WC run on Ti6Pt7Al16 [No. 225] finished: density of electronic states g(E) within roughly 0.4 eV on either side of the Fermi level = 0.336 states/eV per atom
TM run on YGaN2 [P3m1] (remark: doubtful) finished: harmonic average of the effective mass of holes over crystal directions = 1.723 mₑ
r2SCAN meta-GGA run on beta1-Cu3Al, Ge on the Al site, 1 in 8 (remark: doubtful) finished: substitutional energy = 1.0 eV
HSE06 hybrid DFT run on FeCo6Ni2, (001) thin film, about 10 Å thick (on the ordered crystal's own axes) finished: WF = 3.9 eV
GGA-PBEsol run on MnPd4Cu3Ni [Fmm2] finished: average distance between Ni and its 12 nearest neighbours = 2.613 angstrom
r2SCAN+rVV10 run on Fe3Pt2Ni [No. 12] finished: net spin moment = 1.7 μB per atom
HSE06 hybrid DFT run on TlHfS2F [P21/m], (100) surface, 15.0 Å film finished: calculated lowest direct bandgap = 2.325 eV
PBEsol+D3(BJ) run on 1T-tin diselenide, B on the Sn site, 1 in 9 finished: calculated energy of the lowest unoccupied state relative to the highest occupied state = 0.000 eV
r2SCAN meta-GGA run on Ta2WO6 [No. 136], (001) surface, 12.7 Å film finished: avg. NN distance rNN = 1.961 angstrom, film thickness (nucleus to nucleus) = 11.04 angstrom, min. internuclear distance = 1.917 angstrom
GGA-PBEsol run on In4PAs2Sb [I-42m], Zn substituting for In, 1 in 16 finished: substitutional energy = 0.5 eV
r2SCAN+SOC run on TaPd3 [No. 59], (100) surface, 9.1 Å film finished: WF = 4.8 eV
MS1 run on ferric vanadate [No. 119] finished: largest on-site spin moment = 3.954 Bohr magnetons; vs expt.: FeVO4 (P-1): ordered moment 4.51 μB (for Fe, the largest of three sites, along the ellipse's major axis, at 2 K, by neutron diffraction)